Simulation summary

crystal & symmetry & system & method & remark & result & experimental value \\
\hline
orthorhombic MgSiN2 & Pna21 & Ge(N) defect (site 2 of 2), site fraction 1/16 & RS-DDH & doubtful & calculated largest energy gap near the Fermi level 2.019 eV & undoped MgSiN2 (Pna21): band gap 5.6 eV (X-ray emission and absorption) \\
orthorhombic CsRbAuP & Ama2 & neutral He(i) defect, simulation box of 32 atoms & HSE06 hybrid DFT & - & calculated largest energy gap near the Fermi level 1.506 eV; calculated E_gap (HOMO-LUMO) 1.506 eV & - \\
In4GaP2As3 & P1 & - & mBEEF & - & calculated largest energy gap near the Fermi level 0.408 eV; calculated E_gap (HOMO-LUMO) 0.408 eV & - \\
chalcopyrite CuAlSe2 & - & Na(Cu) defect, site fraction 1/8 & r2SCAN meta-GGA & - & calculated largest energy gap near the Fermi level 1.529 eV; calculated E_gap (HOMO-LUMO) 1.529 eV & undoped CuAlSe2 (chalcopyrite, I-42d): band gap 2.7 eV (298 K) \\
Mg3Cd3S4Te2 & P3m1 & Se substituting for Te (next to 1 Cd and 3 Mg), 1 in 8 & r2SCAN meta-GGA & - & calculated largest energy gap near the Fermi level 0.494 eV; calculated E_gap (HOMO-LUMO) 0.494 eV & - \\
orthorhombic CsKCdSn & Amm2 & - & HISS & - & calculated largest energy gap near the Fermi level 0.471 eV; calculated E_gap (HOMO-LUMO) 0.471 eV & - \\
orthorhombic VSe & Cmcm & - & HSE06 hybrid DFT & - & calculated largest energy gap near the Fermi level 2.465 eV; calculated E_gap (HOMO-LUMO) 2.465 eV; maximum local spin moment 2.613 μB & - \\
15R-SiC & - & Sn(Si) defect (site 3 of 5), site fraction 1/20 & GFN1-xTB (tight binding) & - & calculated largest energy gap near the Fermi level 2.247 eV; calculated E_gap (HOMO-LUMO) 2.247 eV & undoped SiC (15R, R3m): band gap 3.0 eV (indirect) \\
Ga8P7As & Fmm2 & - & TPSSh & - & calculated largest energy gap near the Fermi level 2.100 eV; calculated E_gap (HOMO-LUMO) 2.100 eV & - \\
monoclinic Sr2LaTaO6 & P21/c & Ca(La) defect, site fraction 1/4 & r2SCAN+D3(BJ) & - & calculated largest energy gap near the Fermi level 4.353 eV; calculated E_gap (HOMO-LUMO) 0.000 eV & - \\
Ge7Si7C2 & P1 & - & HSE06 hybrid DFT & - & calculated largest energy gap near the Fermi level 0.224 eV; calculated E_gap (HOMO-LUMO) 0.224 eV & - \\
tetragonal Na2CdSnTe4 & I-4 & Bi(Sn) defect, site fraction 1/4 & r2SCAN meta-GGA & - & calculated largest energy gap near the Fermi level 0.847 eV; calculated E_gap (HOMO-LUMO) 0.274 eV & - \\
monoclinic LaCrO4 & P21/c & N(O) defect (site 1 of 4), site fraction 1/16 & HSE12 & doubtful & calculated largest energy gap near the Fermi level 3.019 eV & - \\
monoclinic double perovskite Sr2CoWO6 & - & Mo(W) defect, site fraction 1/4 & r2SCAN+rVV10 & doubtful & calculated largest energy gap near the Fermi level 0.558 eV; calculated E_gap (HOMO-LUMO) 0.558 eV & - \\
post-perovskite MgGeO3 & Cmcm & - & DD-r2SCANH & - & calculated largest energy gap near the Fermi level 5.990 eV; calculated E_gap (HOMO-LUMO) 5.990 eV & MgGeO3 (Pbca): optical gap 5.68 eV (polycrystal, 295 K, diffuse reflectance) \\
In2Al4P3As3 & P3m1 & - & AM05 & - & calculated largest energy gap near the Fermi level 0.972 eV; calculated E_gap (HOMO-LUMO) 0.972 eV & - \\